{"compound": "Al4AsB2N4P", "space_group": "Cm", "method": "r2SCAN meta-GGA", "hole mass (harmonic mean over directions) [m_e]": 0.403}
{"compound": "NbWMn2", "space_group": "P4/mmm", "system": "P4/mmm order with 67% unlike pairs", "method": "DFT-LDA", "remark": "doubtful: it includes the strain energy of another functional's geometry", "formation energy [eV per atom]": 0.0}
{"compound": "Ta2RuN3", "space_group": "P-6", "method": "PET-OMat-S (machine-learned potential)", "formation energy [eV per atom]": -0.4}
{"compound": "Ca2Nb2O7 (calcium pyroniobate)", "space_group": "C2/m", "system": "biaxially strained by -2% in the (001) plane", "method": "r2SCAN meta-GGA", "energy relative to the unstrained cell [meV/atom]": 5.408, "mean in-plane stress, positive in tension [GPa]": -2.628}
{"compound": "Al2As3Ga4Sb3", "space_group": "P3m1", "system": "biaxially strained by -3% in the (0001) plane", "method": "DFT (PBEsol)", "energy relative to the unstrained cell [meV/atom]": 20.54, "mean in-plane stress, positive in tension [GPa]": -4.367}
{"compound": "HgPb3SnTe5", "space_group": "R3m", "method": "r2SCAN meta-GGA", "remark": "doubtful: it includes the strain energy of another functional's geometry", "formation energy [eV per atom]": -0.3}
{"compound": "As3Ga2In4N3", "space_group": "P3m1", "method": "HSE06 hybrid DFT", "calculated band gap [eV]": 0.0}
{"compound": "Heusler Co2GaV", "method": "BEEF-vdW", "magnetic moment [μB per atom]": 0.5, "lab value": "saturation moment per atom = 0.4825 μB (L2_1 cubic full Heusler, 0 K, vibrating sample magnetometry)"}
{"compound": "CuHf2Ir3Si4", "space_group": "P-4m2", "method": "LAK", "density of states within about 0.2 eV of the Fermi level [states/eV per atom]": 0.510}
{"compound": "AlCu5NiRu", "space_group": "Pmm2", "system": "at a pressure of 8 GPa", "method": "optPBE-vdW", "density of states within about 0.2 eV of the Fermi level [states/eV per atom]": 0.757}
{"compound": "InSeTl", "space_group": "C2/m", "system": "biaxially strained by +1% in the (001) plane", "method": "r2SCAN meta-GGA", "density of states within about 0.2 eV of the Fermi level [states/eV per atom]": 0.153}
{"compound": "C6GeSi5Sn2", "space_group": "R3m", "system": "at a pressure of 2.5 GPa", "method": "SG4", "density of states within about 0.4 eV of the Fermi level [states/eV per atom]": 0.099}
{"compound": "FeNiSe", "space_group": "P-3m1", "method": "HSE06+D3(BJ)", "calculated band gap [eV]": 0.0}
{"compound": "Fe2Mg4Rh8ScZr", "space_group": "I4/mmm", "method": "r2SCAN meta-GGA", "remark": "doubtful: it includes the strain energy of another functional's geometry", "formation energy [eV per atom]": -0.6}
{"compound": "Ba2BiTaO6", "space_group": "C2/m", "system": "+3% biaxial strain in the (010) plane", "method": "WC", "calculated smallest direct gap [eV]": 2.463, "lab value": "Ba2BiTaO6 (R-3): band gap = 3.2 eV (film, 40 nm, optical absorption)"}
{"compound": "As4CsN3O6", "space_group": "P6/mmm", "system": "shear strain of +5.4% between the [1-100] and [11-20] directions", "method": "CAM-B3LYP", "calculated band gap [eV]": 6.8}
{"compound": "Ga4Ru2TaTi", "space_group": "P4mm", "system": "keeping the TiTaRu2Al4 lattice", "method": "DFT (PBEsol)", "density of states within about 0.2 eV of the Fermi level [states/eV per atom]": 0.682}
{"compound": "Cu3NbSe4 (copper niobium selenide)", "space_group": "I-42m", "method": "vdW-DF2", "volume [Å³ per atom]": 25}
{"compound": "Ni3CuAl3", "space_group": "R3m", "method": "DFT (PBEsol)", "volume [Å³ per atom]": 12}
{"compound": "Cl6Fr2Te", "space_group": "Fm-3m", "method": "DFT (PBEsol)", "lowest optical phonon at the zone centre (negative if imaginary) [cm⁻¹]": 35.57, "mean electronic relative permittivity": 3.405, "onset of strong absorption (10 per μm) [eV]": 2.917, "reflectance at 589 nm [%]": 15.49, "refractive index at 589 nm": 2.298, "extinction coefficient at 589 nm": 0.000}
{"compound": "K2LiP2Rb3", "space_group": "R-3m", "method": "PET-OMat-S+D3(BJ) (machine-learned potential)", "remark": "without LO-TO splitting", "highest zone-center phonon [cm⁻¹]": 526}
{"compound": "Cu2EuSi2", "space_group": "I4/mmm", "system": "at a pressure of 16 GPa", "method": "r2SCAN meta-GGA", "density of states within about 0.2 eV of the Fermi level [states/eV per atom]": 0.870, "spin polarisation near the Fermi level [%]": 69.33, "largest spin moment on one atom [μB]": 6.310}
{"compound": "RbGdSeS", "space_group": "P2/m", "system": "on the lattice of CsGdSeS", "method": "DFT (PBEsol)", "bulk modulus [GPa]": 30}
{"compound": "Ca3ScNSb2", "space_group": "Immm", "method": "HSE06 hybrid DFT", "remark": "doubtful: it includes the strain energy of another functional's geometry", "formation energy [eV per atom]": -1.3}
{"compound": "Ga5H9", "space_group": "I4mm", "system": "at a pressure of 0.5 GPa", "method": "HSEsol", "calculated band gap [eV]": 3.1}
{"compound": "SiSe2 (silicon(IV) selenide)", "space_group": "P-3m1", "system": "uniaxially strained by -3% along [11-20]", "method": "SCAN0", "calculated smallest direct gap [eV]": 2.840}
{"compound": "InPu2Rh2", "space_group": "P4/mbm", "system": "shear strain of +1.5% between the [110] and [001] directions", "method": "r2SCAN meta-GGA", "density of states within about 0.2 eV of the Fermi level [states/eV per atom]": 1.347, "spin polarisation near the Fermi level [%]": 70.42, "largest spin moment on one atom [μB]": 4.959}
{"compound": "V5S8 (pentavanadium octasulfide)", "space_group": "C2/m", "system": "biaxially strained by +1% in the (100) plane", "method": "PBEsol+DMFT", "largest lasting moment of a d shell in the paramagnet [μB]": 2.110, "largest instantaneous moment of a d shell [μB]": 2.493, "mass enhancement of the quasiparticles": 2.419}
{"compound": "Ag2LiSe4Ta", "space_group": "I-4", "method": "SCAN0", "calculated smallest direct gap [eV]": 3.422}
{"compound": "Cs3O4Ta", "space_group": "Imm2", "method": "LAK", "formation energy [eV per atom]": -2.5}
{"compound": "GaInNSb", "space_group": "P3m1", "method": "SCAN", "formation energy [eV per atom]": 0.1}
{"compound": "Ag2S3SeSnSr", "space_group": "P2_1", "method": "MN15", "remark": "doubtful: it includes the strain energy of another functional's geometry", "energy relative to the P1 order [meV/atom]": -0.714}